DFT results

formula & space group & case & functional & remark & result & measured \\
\hline
HfTiZnGa & I-4m2, No. 119 & - & r2SCAN & - & electron-phonon resistivity at 300 K 33 micro-ohm cm & - \\
Ag2O3 & Fdd2, No. 43 & - & DD-RSH-CAM+SOC & - & calculated VBM–CBM gap 2.2 eV & - \\
Zr5Ru3 & P4/mmm, No. 123 & -1.5% uniaxial strain parallel to [110] & r2SCAN & - & mean lateral strain ε_lat 0.544 % & - \\
Hf3Zn2In & P4/mmm, No. 123 & - & PET-OMat-S (machine-learned potential) & - & elastic stiffness coefficient c44 66.26 GPa; Poisson's ratio (Voigt–Reuss–Hill average) 0.319; longitudinal wave velocity of the polycrystalline aggregate 3.758 km/s; transverse acoustic velocity v_T in polycrystalline form 1.937 km/s; θ_D^el 240.8 K & - \\
MgSn2P2 & Cmc21, No. 36 & - & r2SCAN & - & average volume per atom 25 Å³/atom & - \\
C2HgN2S2 & P21/c, No. 14 & constrained to the C2HgN2Se2 lattice & r²SCAN+D3(BJ) & without LO-TO splitting & maximum zone-center phonon frequency (no LO-TO splitting) 2190 cm⁻¹ & unstrained C2HgN2S2 (C2/m): highest zone-centre phonon = 2112 cm⁻¹ (Raman spectroscopy) \\
ordered MgS0.2Se0.2Te0.6 & R3m, No. 160 & +0.8% uniaxial strain parallel to [0001] & GW (G0W0@PBEsol) & - & calculated VBM–CBM gap 2.8 eV & - \\
VF2Cl2 & P2/c & at 1.5 GPa & rVV10 & - & lowest optical phonon frequency at Γ (imaginary shown as negative) 58.54 cm⁻¹ & - \\
KGaPH & P3m1, No. 156 & - & PBEsol & doubtful: two programs disagree under PBEsol & hole effective mass (harmonic mean over directions) 0.893 m_e & - \\
ZnAlAsSe & R3m, No. 160 & (0001) biaxial strain, ε_∥ = -1.5%, ε_⊥ = 0 & mBJ & - & calculated smallest valence-to-conduction band gap at the same k-point 2.760 eV & - \\
CsAlSe3 & Cc, No. 9 & - & PBEsol & - & heat of formation -0.9 eV atom⁻¹ & - \\
PbLaAuSeTe2 & Cmcm, No. 63 & - & HSE06 & - & calculated VBM–CBM gap 1.2 eV & - \\
ordered Mg0.5Zn0.5SiAs2 & Pc, No. 7 & - & r²SCAN+D3(BJ) & doubtful: it includes the strain energy of another functional's geometry & mixing energy relative to MgSiAs2 and ZnSiAs2 in the Pna21 structure 9.688 meV atom⁻¹ & - \\
ordered Mg0.2Zn0.8O & I-4, No. 82 & - & PBEsol+D3(BJ) & doubtful: it includes the strain energy of another functional's geometry & heat of formation -1.7 eV atom⁻¹ & - \\
La2Au4ZnGaIn2 & C222, No. 21 & - & r2SCAN & - & average volume per atom 23 Å³/atom & - \\
IrSn2 & Fm-3m, No. 225 & - & HSE12 & - & calculated VBM–CBM gap 0.0 eV & band gap = 0 eV (a metal, no gap) \\